At the r²SCANh level, skutterudite CoAs3 shows an isotropic shear modulus of 103 GPa, a polycrystalline elastic modulus E of 243 GPa, a polycrystalline Poisson's ratio ν of 0.181, a single-crystal elastic constant C11 of 282 GPa, a single-crystal elastic constant C12 of 49.2 GPa and a single-crystal elastic constant C13 of 49.2 GPa. At the optB86b-vdW, Reuss's bound, as under hydrostatic pressure level, gillespite (BaFeSi4O10) shows a bulk modulus of 81 GPa. Measurements on it find a bulk modulus of 62 GPa (gillespite I (tetragonal), single crystal, isothermal, static compression). According to revPBE+D3, normal spinel MgAl2O4 has a highest zone-center phonon frequency with LO-TO splitting of 838 cm^-1. At the DD-RSH-CAM with spin-orbit coupling level, Y2Mo4O15 (space group P2_1/c, #14) (using the r²SCAN-relaxed structure) shows a calculated band gap of 6.6 eV. When it is measured, the band gap is 3.5 eV (monoclinic, powder, UV-vis diffuse reflectance).